1T-SnS2, two-dimensional (2D) nanosheet, layer count 2 / optB86b-vdW / valence band maximum below the vacuum level 6.85 eV [measured: SnS2 (P-3m1): ionisation energy = 6.44 eV (single crystal, 300 K, slight surface contamination, possible band bending, XPS)]
Al3 B1 P4 (Cm), (010)-oriented surface, 9.3 Å thick layer / PBE0@PBE / theoretical direct gap Eg,dir 2.982 eV
NiAl4 (I4/m), (110) surface, 17.3 Å film / DFT-PBEsol / electron work function 4.40 eV
Ag1 Al2 Ni1 (R-3m), (11-20)-oriented surface, 4.2 Å thick layer / DFT-PBEsol / theoretical Eg 0.00 eV
C1 Sn7 (P-43m) / PBE+D3(BJ) / average volume per atom 30.2 A^3/atom
Ga8 S1 Se7 (P1), V_Se⁰ defect (site 6 of 7), pure-element reservoirs, 32-atom supercell / PBE+D3(BJ) / E_f 2.85 eV
O2 Sn1 (P3_221), (0001)-oriented surface, 6.4 Å thick layer / optB88-vdW (remark: doubtful: this method may have relaxed the cell to another structure than the given one) / electron affinity χ 6.10 eV [measured: O2 Sn1 (P42/mnm): electron affinity = 4.5 eV]
Al2 Ga4 In1 N8 Sc1 (I-4m2) / DFT-PBE / theoretical density 5.094 g cm⁻³ / mean NN distance 1.961 Å / cell length a 6.548 Å / length of lattice vector c 9.195 Å / average distance from In to its 4 nearest neighbors 2.130 Å / average distance from Sc to its 4 nearest neighbors 2.079 Å
SnGeO4 (P21212), (010) surface, 10.2 Å film / DFT-PBE / electron affinity χ 6.11 eV
Bi2InGaO6 (R3) / SevenNet-0 (machine-learned potential) / heat of formation -1.40 eV per atom
Al1 B1 N2 (R3m), (11-20)-oriented surface, 8.5 Å thick layer / PBEsol+D3(BJ) / electron affinity χ 2.63 eV
Ca2WN2 (C2/m), (010) surface, 5.2 Å film / DFT-PBE / mean NN distance 2.113 Å / slab thickness between the outermost nuclei 2.651 Å / minimum nearest-neighbour distance 1.876 Å
As5 Ga2 In3 (Cm), (010)-oriented surface, 4.2 Å thick layer / DFT-PBE / theoretical direct gap Eg,dir 1.649 eV
La1 O3 Y1 (P3m1) / DFT (r2SCAN) / theoretical Eg 4.52 eV
Ge3 N8 Si3 (Pm), Al_Si defect (site 2 of 3), substituted fraction x = 1/6 / DFT-PBE / cell length a 7.913 Å / unit cell dimension b 3.028 Å / length of lattice vector c 7.975 Å / average distance from the dopant site to its 4 nearest neighbors 1.839 Å / change in cell volume per atom 1.792 %
Al1 V1 (P4/mmm), (110)-oriented surface, 3.8 Å thick layer / DFT-PBEsol / D(E) averaged from about 0.2 eV below to about 0.2 eV above EF 0.802 states/eV per atom
PdIn (Pm-3m), (110) surface, 9.2 Å film / DFT-PBEsol / electron work function 4.57 eV
C1 Si5 (C2/m), As_C defect, substituted fraction x = 1/6 / DFT-PBE / substitution energy E_sub -0.72 eV
Al2 As1 In1 Sb2 (Cm), (010)-oriented surface, 4.4 Å thick layer / DFT-PBE / valence band maximum below the vacuum level 5.13 eV
Ga1 Se1 (C2/m), two-dimensional (2D) nanosheet, 1-layer slab / HSE06@PBE / electron affinity χ 3.28 eV [measured: Ga1 Se1 (phase not stated): electron affinity = 3.35 eV]
S4 V1 W1 (P-6m2), v_S⁰ defect (next to 3 W), 24-atom simulation cell / DFT (LDA) / D(E) averaged from about 0.4 eV below to about 0.4 eV above EF 0.431 states/eV per atom / spin polarization near EF -7.02 % / total magnetic moment per cell 2.133 Bohr magnetons / max. atomic spin moment ms 0.535 Bohr magnetons
lautite (CuAsS) (Pnma) / rSCAN (remark: doubtful: it includes the strain energy of another functional's geometry) / heat of formation -0.25 eV per atom [measured: formation enthalpy = -64.3 kJ/mol, or -0.222 eV per atom (at 298 K, by electromotive force measurements)]
Co3NiSi2 (Pm) / DFT (r2SCAN) / average volume per atom 10.5 A^3/atom
Sn4SSe5Te2 (P3m1), Bi substituting for Te (site 1 of 2), 16.7% Bi / PBE+D3(BJ) / cell length a 3.859 Å / length of lattice vector c 24.84 Å / average distance from the dopant site to its 3 nearest neighbors 3.004 Å / change in cell volume per atom 1.440 %
Co3 Fe2 Ni3 (P4mm) / EAM (force field) / GH 60.45 GPa / Young's modulus (Voigt–Reuss–Hill average) 161.1 GPa / single-crystal elastic constant C11 193.9 GPa / single-crystal elastic constant C12 143.8 GPa / single-crystal elastic constant C13 143.6 GPa / single-crystal elastic constant C33 193.0 GPa
S1 Te2 Y2, S_Te⁰ defect in a sheet, 35-atom simulation cell / rSCAN / theoretical largest eigenvalue gap in the neighborhood of the Fermi level 1.099 eV / theoretical electronic gap between occupied and empty levels 1.099 eV
monoclinic CoGe (C2/m) / DFT (LDA) / D(E) averaged from about 0.2 eV below to about 0.2 eV above EF 0.558 states/eV per atom
sulvanite-type Cu3TaS4 (P-43m), As_S defect, 12.5% As-doped / DFT-PBEsol / theoretical largest eigenvalue gap in the neighborhood of the Fermi level 1.544 eV / theoretical electronic gap between occupied and empty levels 0.000 eV [measured: undoped Cu3TaS4 (P-43m): optical gap = 2.7 eV (at an unstated temperature, by optical absorption)]
C4 Ge1 Si3 Sn2 (P3m1), N_C defect (next to 3 Si and 1 Sn), substituted fraction x = 1/16 / MACE-MPA-0 (machine-learned potential) / substitution energy E_sub -0.43 eV
alpha-CdSO4 / r2SCAN+rVV10 / theoretical Eg 4.03 eV
ScCu3In2O6 (C2/m), (010) surface, 14.8 Å film / MACE-MPA-0 (machine-learned potential) / surface energy 0.86 J/m^2
Cl2 Co1 (I-42d), Bi_Co defect, substituted fraction x = 1/10 / revPBE / total magnetic moment per cell 2 Bohr magnetons / max. atomic spin moment ms 2.288 Bohr magnetons